DFT results

[HSE06 hybrid DFT] niobium mononitride (space group Pm-3m): density of states within about 0.2 eV of the Fermi energy = 0.692 states/eV per atom
[TPSS] intermetallic WSn (space group P6/mmm), at the lattice parameters of VSn: density of states within about 0.2 eV of the Fermi energy = 0.500 states/eV per atom
[HSE06 hybrid DFT] strontium orthogermanate (space group I4/mmm): computed minimum direct band gap = 4.951 eV
[PET-MAD-S 1.6 (machine-learned potential)] CaZrP (space group P4/nmm): formation energy per atom = -1.08 eV/atom
[mBEEF] LiCo2Si (lithium cobalt silicide) (space group Fm-3m): formation energy per atom = -0.43 eV/atom
[r2SCAN meta-GGA] intermetallic VNb2Mo5 (space group I4/mmm): atomic volume = 15.8 Å^3/atom
[WC] intermetallic V2Ir3Sn (space group P4/mmm): density of states within about 0.2 eV of the Fermi energy = 0.908 states/eV per atom
[DFT (PBEsol)] Mg4Cu4SnSb3 (space group P-43m): density of states within about 0.4 eV of the Fermi energy = 0.235 states/eV per atom, highest Γ-point phonon frequency of the simulation cell = 240.9 cm-1, ΔE_mix vs. F-43m MgCuSn and F-43m MgCuSb = -1.092 meV per atom
[MACE-MPA-0 (machine-learned potential)] Si5C3 (space group R3m), +2% uniaxial strain along [0001]: energy relative to the unstrained structure = 2.438 meV per atom, stress along the uniaxial loading direction (positive for tension) = 2.956 GPa
[mBEEF] tetragonal PbTiO3 (space group P4mm), +2% uniaxial strain along [100], other dimensions held: energy relative to the unstrained structure = 2.501 meV per atom, stress along the uniaxial loading direction (positive for tension) = 3.326 GPa
[HSE06 hybrid DFT] BaBi2Al2O7 (space group R32), -0.75% biaxial strain in the (0001) plane: computed energy band gap = 4.62 eV
[HSE06 hybrid DFT] ordered Mg0.5Zn0.5O (space group R3m), uniaxial strain ∥ [11-20]: -3%: computed energy band gap = 3.33 eV; vs experiment: Mg0.5Zn0.5O (alloy): band gap 4.5 eV (film)
[WC] intermetallic AuCu4 (space group I4/m): formation energy per atom = -0.01 eV/atom
[HSE06 hybrid DFT] Rb2InBiBr4Cl2 (space group P1): formation energy per atom = -1.35 eV/atom
[TPSSh] caesium niobate (space group P4mm): computed minimum direct band gap = 3.550 eV
[HSE06 hybrid DFT] intermetallic BaMgCd (space group P-6m2): computed energy band gap = 0.00 eV
[PET-MAD-S 1.6 (machine-learned potential)] Ra3SrTe4 (radium strontium telluride) (space group Cmmm): Voigt–Reuss–Hill shear modulus = 12.85 GPa, Young's modulus E in the Hill approximation = 33.11 GPa, Hill-averaged Poisson ratio = 0.288, longitudinal wave velocity of the polycrystalline aggregate = 2.721 km/s, shear sound speed (polycrystalline) = 1.484 km/s, Debye temperature (elastic) = 138.1 K
[GAM] Sr2HfPtO6 (strontium hafnium platinum oxide) (space group C2/m), biaxial ε∥ = -1.5%, (001) plane: computed energy band gap = 1.81 eV
[rVV10] PdTeO3 (space group P21/m): formation energy per atom = -0.85 eV/atom
[BEEF-vdW] tin ditelluride (space group P-3m1): atomic volume = 32.9 Å^3/atom
[r2SCAN meta-GGA] gamma-silicon nitride (space group Fd-3m), uniaxial strain ∥ [111]: +1.5%: lowest zone-center optical phonon frequency (negative if imaginary) = 311.3 cm-1, average κL at 300 K = 103.0 W/mK, κ_lat ⊥ c at 300 K = 102.8 W/mK, c-axis κ_lat at 300 K = 103.4 W/mK, average lattice thermal conductivity of the isotopically pure crystal at 300 K = 105.8 W/mK; vs experiment: unstrained Si3N4 (P63/m): thermal conductivity 69 W/(m K) (in the basal plane, 300 K), thermal conductivity 180 W/(m K) (along c, 300 K); unstrained Si3N4 (phase not stated): thermal conductivity 30 W/(m K) (bulk material)
[vdW-DF3-opt1] LaAl2In3Te6 (lanthanum aluminum indium telluride) (space group Cm) (remark: doubtful: it includes the strain energy of another functional's geometry): ΔE_mix vs. R3m LaInTe2 and R3m AlInTe2 = 43.36 meV per atom
[DD-RSH-CAM] Al2GaPO7 (space group Cm): computed energy band gap = 9.07 eV
[r2SCAN meta-GGA] CsRbSnBrCl3I2 (space group C2): atomic volume = 37.0 Å^3/atom